DFT results

According to DFT (LDA), double perovskite Cs2NaYCl6 has a calculated minimum direct energy gap of 4.932 eV. According to GW (G0W0 from PBE), PbBi2HfO6 (R32) (under 6 GPa) has a calculated minimum direct energy gap of 1.371 eV. According to DFT-PBEsol, ordered Ga0.625Al0.375N (P3m1) (under uniaxial strain of -1% in the [1-100] direction) has a calculated minimum direct energy gap of 2.397 eV. In the lab, SiO2 (P42/mnm) shows an optical gap of 8.75 eV (single crystal, 290 K, optical absorption threshold). At the MS2 level, SiO2 (P6222) shows a calculated minimum direct energy gap of 6.142 eV. According to rSCAN, a 2D slab of WS2 has a calculated minimum direct energy gap of 1.929 eV. According to WC, a 2D slab of BaSn3O4 has a calculated minimum direct energy gap of 1.997 eV. According to PBE+D3(BJ), ordered SnS0.6Se1.4 (Cm) (+1.6% (010) biaxial strain) has a calculated minimum direct energy gap of 0.697 eV. According to PBE+D3, SnSi5C6 (P3m1) has a calculated minimum direct energy gap of 2.407 eV. According to DFT (LDA), Bi2InGaO6 (P-3m1) (remark: doubtful: the gap is so narrow that the bands may be crossed or inverted) has a calculated minimum direct energy gap of 0.458 eV. At the DFT-PBE level, a 2D slab of Sn4Se4TeS3 shows a calculated minimum direct energy gap of 0.749 eV. At the PBE+U level, Pb2HfTiO6 (R3m) shows a calculated minimum direct energy gap of 2.902 eV. According to B3LYP, CuCNTe (R3m) has a calculated minimum direct energy gap of 2.882 eV. According to HSE06@PBE, ordered Ba0.5Ca0.5F2 (P4/mmm) (+3% (001) biaxial strain) has a calculated minimum direct energy gap of 8.476 eV. At the DFT-r2SCAN level, a 2D slab of GeTe shows a calculated minimum direct energy gap of 1.029 eV. According to GFN1-xTB (tight binding), ordered Ge0.25Si0.75 (P-6m2) has a calculated minimum direct energy gap of 0.952 eV. When SbNbO4 (Pna21) is measured, the band gap is 3.1 eV (powder). According to DFT-PBEsol, SbNbO4 (Cmmm) has a calculated minimum direct energy gap of 0.397 eV. In the lab, MgTi2O5 (Cmcm) shows a band gap of 3.4 eV (pseudobrookite). At the DFT-PBE level, karrooite (MgTi2O5) (Cmcm) shows a calculated minimum direct energy gap of 2.903 eV. Experimentally, unstrained TiO2 (anatase, I41/amd) has a smallest direct gap of 3.5 eV. At the DFT-PBE level, TiO2 (P3221) (+0.8% (0001) biaxial strain) shows a calculated minimum direct energy gap of 3.427 eV. At the DFT-r2SCAN level, HfSnPtSe6 (P3m1) (remark: doubtful: the gap is so narrow that the bands may be crossed or inverted) shows a calculated minimum direct energy gap of 1.113 eV. At the HSE06@PBE level, In3GaSe3S (P3m1) shows a calculated minimum direct energy gap of 1.038 eV. At the GW (G0W0 from PBE) level, 1T-HfS2 (P-3m1) shows a calculated minimum direct energy gap of 2.812 eV. According to DFT-r2SCAN, K5NaSe3 (P-62m) has a calculated minimum direct energy gap of 1.637 eV. At the DFT-PBEsol level, Mg2ZnHgSTe3 (Pmm2) (+1% (001) biaxial strain) shows a calculated minimum direct energy gap of 0.633 eV. At the r²SCAN+rVV10 level, ordered InP0.5As0.5 (P3m1) shows a calculated minimum direct energy gap of 0.487 eV.